DFT results

compound, space group, case, theory, calculated smallest direct gap [eV], lab value
HgZnSnS4, I-4, -4.5% uniaxial strain along [110], HSE06@PBE, 2.030, -
Mn2BiBr, P3m1, -, r2SCAN, 0.738, -
ordered Ti0.5Zr0.5O2, Cmmm, fixed TiGeO4 cell, LDA, 2.503, "unstrained Ti0.5Zr0.5O2 (alloy, Pbcn): band gap 3.65 eV (diffuse reflectance at room temperature)"
LiBiSeTe, Pmn2_1, "+3% [001] uniaxial strain, lateral dimensions fixed", PBE0@PBE, 2.076, -
Ba3SrTa2O9, P-3m1, (11-20)-plane biaxial strain: +1.6%, HSEsol, 4.974, -
Ba3SnO4, -, "isolated sheet, uniaxial strain of -1% parallel to the shortest primitive vector", LAK, 0.649, -
AlOCl (aluminum oxychloride), Pmmn, uniaxial strain ε = -1% along [100], HSE06@PBE, 7.427, -
PbO, -, "sheet, -1% biaxial strain in its plane", HSE06@PBE, 3.611, -
AsSb3STe5, R3m, -, HSE06, 0.499, -
CaZn3S4, P3m1, -, PBEsol, 1.935, -
NaTlZn2F6, Pmm2, at 7.5 GPa, PBE, 4.382, -
Ge3N4, P31c, -2.4% biaxial strain in the (0001) plane, HSE06@PBE, 4.213, -
SnS2 (tin disulfide), -, "isolated sheet, biaxial strain ε_∥ = +1%", HSEsol, 2.652, -
ordered In0.6Ga0.4P, I-4m2, uniaxial strain ε = -1.2% along [100], HSE03, 1.349, -
zinc-blende Si0.5Ge0.5, -, "under biaxial strain of +1.6% in the (001) plane, other dimensions fixed", PBE, 1.277, -
TaNbO5, Pmc2_1, (001)-plane biaxial strain: -0.75%, PBE0@PBE, 5.353, -
ordered Ba0.5Sr0.5ZrO3, Imm2, uniaxial strain ε = +1.2% along [001], PBE, 3.516, -
Hf3ZrO8, Amm2, +1% uniaxial strain along [001], GLLB-SC, 7.767, -
Rh2O3(III)-type indium oxide, -, strained +1.5% in shear between [100] and [001], r2SCAN, 1.700, "unstrained In2O3 (cubic bixbyite, Ia-3): band gap 2.7 eV (single crystal, photoemission)"
Ga2AlPAs2, Imm2, (001)-plane biaxial strain: -0.5%, mBJ, 2.059, -
Al2NP, R3m, (0001)-plane biaxial strain: +3%, HSE06, 0.403, -
In2Al2S5O, C2, "+2% uniaxial strain along [100], other dimensions held", HSE06@PBE, 1.582, -
ordered WSe1.5Te0.5, -, isolated sheet, PBEsol, 1.401, -
beta-gallium oxide, -, -, PBE0@PBE, 4.418, "smallest direct gap 4.76 eV (β, monoclinic)"
CdZn2S2Se, P3m1, on the lattice of MgZn2S2Se, HSE06@PBE, 2.475, -
BeZnSeTe, P3m1, -1.5% biaxial strain in the (0001) plane, PBE0@PBE, 2.849, -
LaBiGa2O6, P4/mmm, at 5 GPa, PBE, 2.878, -
MgZn2S2Te, Imm2, -, PBEsol+D3, 1.144, -
Cs2PtCl6 (cesium hexachloroplatinate), Fm-3m, -, GW (G0W0 from PBE), 4.487, optical gap 2.16 eV (powder)
Sr3HfZrO7, I4mm, fixed Sr3HfTiO7 cell, PBEsol, 3.470, -
Ba3ZrSn2O9, P4/mmm, P = 4 GPa, HSE06@PBE, 3.742, -
SnHgBi4Te8, -, sheet, HSE06@PBE, 0.730, -